Simulation summary

## ordered BaMg0.5Cd1.5Sb2 [C222, #21]
HSE results
enthalpy of formation: -0.7 eV per atom

## MgCd2Zn3S6 [P3m1, #156]
GGA-PBEsol results
lowest zone-center optical phonon frequency (negative if imaginary): 29.34 cm^-1
mean electronic dielectric constant ε∞: 5.863
isotropically averaged refractive index n(λ → ∞): 2.421

## MgHfIrZn [F-43m]
r²SCAN results
average volume per atom: 17 Å^3/atom

## V2GaC [R-3m, #166]
PET-OMat-S (machine-learned potential) results
elastic-constant Debye temperature TD: 511.3 K

## SiP [R-3m]
evGW@r2SCAN results
calculated band gap Eg: 1.2 eV
measured: SiP (Cmc21): band gap 1.71 eV

## ordered In0.25Al0.75Sb0.25As0.75 [P3m1, #156], (10-10) biaxial strain, ε = -1.5%
HSE results
calculated band gap Eg: 1.1 eV

## Ca3NSb [P63/mmc]
GGA-PBEsol results
hole effective mass (harmonic mean over directions): 0.160 m₀
GH: 21.20 GPa
Hill-averaged Young's modulus: 54.58 GPa
elastic stiffness coefficient c11: 93.09 GPa
elastic stiffness coefficient c12: 21.40 GPa

## TeO2 [C2, #5]
GGA-PBEsol results
average volume per atom: 15 Å^3/atom
measured: TeO2 (P41212): volume 14.70 Å³/atom (diffraction)

## BaSi6N8O [Imm2, #44], (001) biaxial strain, ε = -3.6%
r²SCAN results
remark: without LO-TO splitting
highest phonon wavenumber at q = 0 (without LO–TO splitting): 1250 cm^-1

## Mn4Pd3Ni [P4/mmm, #123]
GGA-PBEsol results
average volume per atom: 14 Å^3/atom

## CaCuO2 [P4/mmm, #123]
PET-OMAD-S (machine-learned potential) results
remark: without LO-TO splitting
highest phonon wavenumber at q = 0 (without LO–TO splitting): 587 cm^-1
measured: CaCuO2 (infinite-layer, P4/mmm): highest zone-centre phonon 573 cm⁻¹ (film, 300 K, infrared reflectivity)

## BaGeN2 [P4/nmm, #129]
MS1 results
average volume per atom: 16 Å^3/atom

## HgCd2S2Se [Imm2, #44]
DFT-LDA results
lowest zone-center optical phonon frequency (negative if imaginary): 28.57 cm^-1

## Nb3Mo4 [R-3m, #166]
DFT-LDA results
remark: doubtful: it includes the strain energy of another functional's geometry
enthalpy of formation: -0.1 eV per atom

## TaSn3Se8 [P2/m, #10]
rVV10 results
lowest zone-center optical phonon frequency (negative if imaginary): -94.88 cm^-1

## wolframite-type MgWO4 [P2/c], -2% biaxial strain in the (001) plane
GGA-PBEsol results
average volume per atom: 11 Å^3/atom
measured: unstrained MgWO4 (P2/c): volume 10.98 Å³/atom (diffraction)

## CN [Pnnm, #58], (010) biaxial strain, ε = +1%
r²SCAN results
average volume per atom: 6 Å^3/atom

## Zn2Cd4SeTe5 [P3m1, #156], +3% equibiaxial strain in (0001), other strain components zero
HSE results
calculated Eg^dir: 1.265 eV
energy relative to the unstrained structure: 16.80 meV atom⁻¹
avg. in-plane stress (+ = tension): 2.615 GPa

## Zn2BiSbO6 [R-3, #148]
DFT-LDA results
average volume per atom: 13 Å^3/atom

## Mo5WH6 [P-62m, #189]
RPA@r2SCAN results
enthalpy of formation: 0.1 eV per atom

## Sc3In3HfSe8 [R-3m, #166]
PET-OMAD-S+D3(BJ) (machine-learned potential) results
lowest zone-center optical phonon frequency (negative if imaginary): 44.21 cm^-1

## Ca6S5Se [C2/m], at 8 GPa
GGA-PBEsol results
static dielectric constant κ: 10

## K2PbSnBi2 [P3m1, #156]
r²SCAN results
average volume per atom: 39 Å^3/atom

## LiRu2Si [Fm-3m]
MACE-MPA-0 (machine-learned potential) results
lowest zone-center optical phonon frequency (negative if imaginary): 133.3 cm^-1

## LaS2 [C2/m, #12]
DFT-LDA results
average volume per atom: 25 Å^3/atom
measured: LaS2 (Pnma): volume 22.93 Å³/atom (diffraction)

## ordered In0.2Al0.8Sb [Imm2, #44]
r2SCAN+SOC results
remark: doubtful: it includes the strain energy of another functional's geometry
enthalpy of formation: -0.3 eV per atom

## V4Pt [C2/m, #12]
GGA-PBEsol results
remark: without LO-TO splitting
highest phonon wavenumber at q = 0 (without LO–TO splitting): 288 cm^-1

## Ca8AgPd3 [P422]
GGA-PBEsol results
bulk modulus B0: 38 GPa

## CaCd2PdPt [Cmcm], on the lattice of CaMg2PdPt
r²SCAN results
remark: without LO-TO splitting
highest phonon wavenumber at q = 0 (without LO–TO splitting): 236 cm^-1

## Mg2La4TlGaN2 [I4/mmm, #139]
optPBE-vdW results
bulk modulus B0: 68 GPa

## MnFe3 [Pm-3m, #221]
MEAM (force field) results
remark: without LO-TO splitting
highest phonon wavenumber at q = 0 (without LO–TO splitting): 218 cm^-1

## In2B2P3As [P-4m2, #115]
HSE results
lowest zone-center optical phonon frequency (negative if imaginary): 36.64 cm^-1